Calculated properties

LaSF(11$\bar{2}$0) surface (P$\bar{6}$m2), d$_{slab}$ = 12.3 Å by DFT-PBEsol => theoretical band gap 1.8 eV; vs measured: bulk LaSF (P4/nmm): band gap = 2.71 eV (powder, diffuse reflectance)
In$_{2}$AlSb$_{3}$(100) surface (Pmmn), d$_{slab}$ = 7.5 Å by hybrid DFT (HSE06) => theoretical band gap 0.0 eV
TiHfCN(110) surface (P4/mmm), d$_{slab}$ = 4.4 Å by optB88-vdW => theoretical band gap 0.0 eV
MgZn$_{3}$Te$_{4}$, (11$\bar{2}$0)-oriented film, about 11 Å thick, with selenium in place of the outermost tellurium by hybrid DFT (HSE06) => theoretical band gap 2.9 eV
MgYAl$_{4}$, (100)-oriented film, thickness ≈ 9 Å, indexed as {11-20} in the underlying hexagonal cell, Cd substituted for the outermost Mg by BLYP => theoretical band gap 0.0 eV
Cd$_{5}$Se$_{4}$Te(100) surface (I$\bar{4}$), d$_{slab}$ = 19.5 Å by HSE03 => theoretical band gap 1.2 eV; vs measured: CdSe0.8Te0.2 (alloy, P63mc): band gap = 1.56 eV (film, optical absorption)
Zr$_{3}$Ni$_{4}$Si$_{2}$(10$\bar{1}$0) surface (P$\bar{6}$2m), d$_{slab}$ = 10.9 Å by hybrid DFT (HSE06) => theoretical band gap 0.0 eV
Nb$_{5}$Ni, (010)-oriented film, ~13 Å thick ({110} of the parent cubic lattice), outermost Nb replaced by V by hybrid DFT (HSE06) => theoretical band gap 0.0 eV
Hg$_{3}$ZrSe$_{2}$Br$_{6}$(001) surface (P2$_{1}$/c), d$_{slab}$ = 20.3 Å by hybrid DFT (HSE06) => theoretical band gap 2.3 eV
Ca$_{4}$Sn$_{2}$N (I4$_{1}$/amd) by HSEsol => theoretical band gap 0.0 eV
FeSbSe (P2$_{1}$/c) by r2SCAN+rVV10 => theoretical band gap 0.7 eV
rhombohedral Ni$_{3}$Se$_{2}$(10$\bar{1}$0) surface (R32), d$_{slab}$ = 5.1 Å by HSEsol => theoretical band gap 0.0 eV
Zn$_{2}$Ge$_{2}$P$_{3}$Sb (C2) by hybrid DFT (HSE06) => theoretical band gap 1.4 eV
TiSi$_{2}$C$_{3}$ (Imm2) by PBEsol+DMFT => theoretical band gap 0.9 eV
AuCu (Pm$\bar{3}$m) by DFT (LDA) => theoretical band gap 0.0 eV
ScMnGe(001) surface (I4/mmm), d$_{slab}$ = 20.1 Å by PBEsol+DMFT => theoretical band gap 0.0 eV
Sr$_{2}$Pt$_{4}$Si$_{3}$(100) surface (I$\bar{4}$m2), d$_{slab}$ = 8.3 Å by DFT (r2SCAN) => theoretical band gap 0.0 eV
AgCuZn$_{2}$(100) surface (I$\bar{4}$m2), d$_{slab}$ = 9.3 Å by hybrid DFT (HSE06) => theoretical band gap 0.0 eV
Mg4Au3Ga (P4/mmm), (110) surface, 11.6 Å film by hybrid DFT (HSE06) => theoretical band gap 0.0 eV
In$_{8}$Te$_{3}$Se$_{3}$S$_{2}$, ultrathin sheet by DFT (r2SCAN) => theoretical band gap 1.8 eV
AgAuSn$_{8}$ (P2/c) by MS2 => theoretical band gap 0.0 eV
Cr$_{8}$Rh(101) surface (I4/mmm), d$_{slab}$ = 10.8 Å by hybrid DFT (HSE06) => theoretical band gap 0.0 eV
BeP$_{2}$(100) surface (P2$_{1}$/c), d$_{slab}$ = 7.9 Å by hybrid DFT (HSE06) => theoretical band gap 1.8 eV
Sr$_{2}$TiSnO$_{6}$ (Fm$\bar{3}$m) by mBEEF => theoretical band gap 3.6 eV
AsSeCl (P63mc), sheet, 1 layer by HSE06+D3(BJ) => theoretical band gap 2.2 eV
Pd2NiAu (P4/mmm) by DFT-PBEsol => theoretical band gap 0.0 eV
HfTaW$_{2}$Si$_{2}$(110) surface (Fmm2), d$_{slab}$ = 4.4 Å by hybrid DFT (HSE06) => theoretical band gap 0.0 eV
Hf$_{2}$RhZn(110) surface (P4/mmm), d$_{slab}$ = 4.6 Å by r2SCAN+rVV10+SOC => theoretical band gap 0.0 eV
Pt$_{2}$ZnGe$_{2}$ (P$\bar{3}$m1) by HISS => theoretical band gap 0.0 eV
V6Ga2C (I4/mmm), (101) surface, 13.2 Å film by DFT (r2SCAN) => theoretical band gap 0.0 eV
AlB2-type HfB$_{2}$(10$\bar{1}$1) surface, d$_{slab}$ = 6.4 Å by hybrid DFT (HSE06) => theoretical band gap 0.0 eV; vs measured: bulk HfB2 (P6/mmm): band gap = 0 eV (a metal, no gap)
Ni2AgIn (P-3m1), (10-10) surface, 5.8 Å film by DFT (LDA) => theoretical band gap 0.0 eV